DFT results

DFT (PBE) run on CoPt [Pm-3m], keeping the CoTi lattice finished: total magnetic moment per atom = 1.1 Bohr magnetons per atom; vs experimental value: unstrained CoPt (P4/mmm): net moment = 1.2 μB/atom
DFT (PBE) run on B2 CoFe, 15 GPa finished: total magnetic moment per atom = 2.2 Bohr magnetons per atom; vs experimental value: CoFe (ordered CsCl type, Pm-3m) at ambient pressure: saturation moment per atom = 2.5 μB (298 K, atomically ordered, approximate value)